Calculated properties

MgIn2HfO6 (R-3) (-1.5% uniaxial strain along [1-100], other dimensions held) was studied in HSE06 hybrid DFT, where its theoretical smallest direct gap equals 4.362 eV, its hole mass (harmonic mean over directions) equals 1.546 m_e, its energy relative to the unstrained cell equals 2.753 meV/atom and its uniaxial stress, positive in tension equals -4.291 GPa.
LiIn$_2$AsS$_2$ (I-4m2) was studied in HSE06 hybrid DFT, where its theoretical smallest direct gap equals 1.574 eV and its hole mass (harmonic mean over directions) equals 0.357 m_e.
C$_{26}$H$_{18}$Se$_2$ (P-1) was studied in DD-PBE0, where its theoretical smallest direct gap equals 3.619 eV.
Within HSE06 hybrid DFT, ordered ZnS$_{0.5}$Se$_{0.5}$ (P3m1) is found to have a theoretical smallest direct gap of 2.434 eV.
Within HSE06 hybrid DFT, Y$_2$SeO$_6$ (I-42m) is found to have a theoretical smallest direct gap of 5.703 eV.
A 2D form of ordered GeS$_{1.5}$Se$_{0.5}$ (in the Sn$_2$S$_3$Se lattice) was studied in HSE06 hybrid DFT, where its theoretical smallest direct gap equals 1.368 eV and its hole mass (harmonic mean over directions) equals 0.330 m_e.
CaBi$_2$S$_4$ (I422) was studied in PBEsol+D3(BJ), where its theoretical smallest direct gap equals 0.840 eV.
Within N12-SX, C$_8$H$_6$N$_2$O$_2$Se$_4$ (P-1) (under biaxial strain of +1.6% in the (100) plane, other dimensions fixed) is found to have a theoretical smallest direct gap of 1.417 eV.
Ti$_2$Sn$_3$S$_4$Se$_6$ (P3m1) (in the Hf$_2$Sn$_3$S$_4$Se$_6$ lattice) was studied in HSE06+D3(BJ), where its theoretical smallest direct gap equals 0.643 eV.
Within HSE12s, CsHgNO$_3$Cl$_2$ (P6$_3$/mmc) is found to have a theoretical smallest direct gap of 5.287 eV. Experiment gives it a band gap of 3.1 eV.
Ag2CdGeS4 (I-42m) was studied in B1WC, where its theoretical smallest direct gap equals 1.463 eV. In the lab, Ag2CdGeS4 (orthorhombic, Pna2_1, Pna21) shows a band gap of 2.32 eV.
Within HSE06 hybrid DFT, BaAgPSe$_4$ (I-4) is found to have a theoretical smallest direct gap of 2.696 eV and a median energy of the optical transitions of 6.232 eV.
tetragonal CaWO$_4$ (under uniaxial strain of -1.5% in the [001] direction) was studied in revTPSS, where its theoretical smallest direct gap equals 4.133 eV.
Within r²SCANh, SrTa$_2$O$_6$ (P4/mmm) ((001) biaxial strain, ε = +2%) is found to have a theoretical smallest direct gap of 4.004 eV and a median energy of the optical transitions of 8.203 eV. Experiment gives unstrained SrTa2O6 (orthorhombic, Pnma) a band gap of 4.4 eV.
K2NiF4-type Ca$_2$GeO$_4$ (I4/mmm) (+1.5% [110] uniaxial strain, lateral dimensions fixed) was studied in vdW-DF-cx, where its theoretical smallest direct gap equals 3.112 eV.
Within LAK, Sc2Sb2Se3Te3 (Pm) is found to have a theoretical smallest direct gap of 0.558 eV.
stannite Cu$_2$CdSnTe$_4$ ((110) biaxial strain, ε = -1.2%) was studied in HSE06 hybrid DFT, where its theoretical smallest direct gap equals 0.651 eV.
Ba$_5$Hf$_4$O$_{13}$ (I4/mmm) (under uniaxial strain of +2% in the [001] direction) was studied in HSE06 hybrid DFT, where its theoretical smallest direct gap equals 5.335 eV.
Ga$_4$Al$_2$AsSb$_5$ (C2) (under biaxial strain of +1% in the (001) plane, other dimensions fixed) was studied in M06-2X, where its theoretical smallest direct gap equals 3.300 eV.
Within r²SCAN+rVV10, Yb2O2S (P-3m1) (at 6 GPa) (remark: 4f levels left out) is found to have a theoretical smallest direct gap of 3.704 eV.
Within WC, RbKCdO$_2$ (I4mm) is found to have a theoretical smallest direct gap of 1.673 eV.
Within DFT-LDA, C$_3$H$_3$BrN$_2$O$_3$ (P2$_1$/m) ((100) biaxial strain, ε = -0.5%) is found to have a theoretical smallest direct gap of 3.117 eV.
Within WC, BaSrHf2O6 (I-42m, tetragonal) is found to have a theoretical smallest direct gap of 3.916 eV.
Within GW (G₀W₀@HSE06), ordered Mo$_{0.75}$W$_{0.25}$O$_3$ (Cm) ((001) biaxial strain, ε = +2%) is found to have a theoretical smallest direct gap of 3.916 eV.